First-principles data

MACE-MPA-0 (machine-learned potential) gives In2Ga3N5 [R3m] (remark: without LO-TO splitting) a highest-frequency Γ mode without LO–TO splitting of 677 cm⁻¹.

GW (G₀W₀@PBE) predicts that MgZnO2 [P4/mmm] (-1% [100] uniaxial strain) has a calculated E_gap of 3.7 eV. Experiment gives MgZnO2 (alloy, P63mc) a band gap of 4.5 eV (film).

PET-OMat-S+D3(BJ) (machine-learned potential) gives γ-InSe [R3m] (+2% uniaxial strain along [0001]) an energy difference ΔE with respect to the unstrained lattice of 0.949 meV per atom and a uniaxial tensile stress (negative in compression) of 0.493 GPa.

DFT-PBE gives Na6AsPO8 [P23] (external pressure of 5 GPa) (remark: doubtful: the cell isn't fully relaxed) a volume of 13 Å^3/atom.

rev-vdW-DF2 predicts that CrFeBr4 [Cm] has a lattice parameter a of 6.616 angstrom, a b of 3.658 angstrom, a lattice parameter c of 12.41 angstrom, a ρ of 4.734 g/cm3, a mean nearest-neighbor separation of 2.572 angstrom and a cell angle beta (conventional cell) of 92.73 deg.

Stillinger-Weber (force field) gives Cd4HgS5 [Imm2] a VRH shear modulus G of 37.66 GPa and an aggregate Young's modulus Y (VRH) of 94.08 GPa.

SCAN gives SiC3 [P-4m2] a heat of formation of 0.4 eV atom⁻¹.

DFT-PBEsol gives VMo3P4 [Pmm2] (+1% uniaxial strain along [001]) an average DOS within approximately ±0.2 eV of the Fermi level of 0.561 states/eV per atom.

MACE-MPA-0+D3(BJ) (machine-learned potential) predicts that GeHf2O6 [C2] has a heat of formation of -2.9 eV atom⁻¹.

DFT-r2SCAN predicts that K2IBr [P4/mmm] has a reciprocal of the direction-averaged inverse hole effective mass of 1.161 m_0, a VRH shear modulus G of 7.59 GPa, an aggregate Young's modulus Y (VRH) of 19.33 GPa, an elastic stiffness coefficient c11 of 24.01 GPa and an elastic stiffness coefficient c12 of 14.66 GPa.

DFT-PBE predicts that K2ClBr [R-3m] ((0001) in-plane biaxial strain of +0.8%) has a lattice parameter a of 4.656 angstrom, a lattice parameter c of 22.51 angstrom, a ρ of 2.281 g/cm3, a mean nearest-neighbor separation of 3.254 angstrom, a min. Br–1NN distance of 3.329 angstrom and a longest Br–neighbour distance in the first coordination sphere of 3.329 angstrom.

DFT (LDA) gives wurtzite CdS [P63mc] a VRH shear modulus G of 17.97 GPa, an aggregate Young's modulus Y (VRH) of 49.32 GPa, an elastic stiffness coefficient c11 of 88.93 GPa, an elastic stiffness coefficient c12 of 54.47 GPa and an elastic stiffness coefficient c13 of 47.43 GPa. In the lab, CdS (P63mc) shows a shear modulus of 15 GPa (hexagonal, polycrystal, 293 K), a Young's modulus of 45 GPa, a C11 of 90.7 GPa, a C12 of 50.4 GPa (wurtzite) and a C13 of 47.5 GPa (hexagonal, single crystal, 298 K).

PET-MAD-S 1.6 (machine-learned potential) gives Li2SrTa2S7 [I4/mmm] a heat of formation of -1.4 eV atom⁻¹.

rigid-ion Morse (force field) gives SnSi2O6 [C2] (-3% [100] uniaxial strain) (remark: without LO-TO splitting) a highest-frequency Γ mode without LO–TO splitting of 1011 cm⁻¹.

DFT (LDA) gives Ga3AlAs4 [P3m1] a volume of 22 Å^3/atom.

MACE-MPA-0 (machine-learned potential) predicts that CuGaSeTe [P4/mmm] has a VRH shear modulus G of 26.85 GPa, an aggregate Young's modulus Y (VRH) of 69.38 GPa, an elastic stiffness coefficient c11 of 97.85 GPa, an elastic stiffness coefficient c12 of 57.26 GPa, an elastic stiffness coefficient c13 of 30.27 GPa and an elastic stiffness coefficient c33 of 79.77 GPa.